DFT results

- scheelite-type calcium molybdate: HSEsol (remark: without LO-TO splitting) highest zone-center phonon 937 cm-1 [measured: highest zone-centre phonon = 879 cm⁻¹ (spontaneous Raman)]
- cubic double perovskite barium magnesium tungstate: vdW-DF-cx (remark: without LO-TO splitting) highest zone-center phonon 806 cm-1 [measured: highest zone-centre phonon = 812 cm⁻¹ (powder, Raman)]
- rhombohedral Sn₄As₃ [R-3m]: optB86b-vdW (remark: without LO-TO splitting) highest zone-center phonon 164 cm-1 [measured: Sn4As3 (R3m): highest zone-centre phonon = 178 cm⁻¹ (single crystal, polarized Raman)]
- rocksalt lithium hydride: DFT-r2SCAN (remark: without LO-TO splitting) highest zone-center phonon 604 cm-1 [measured: highest zone-centre phonon = 592.4 cm⁻¹]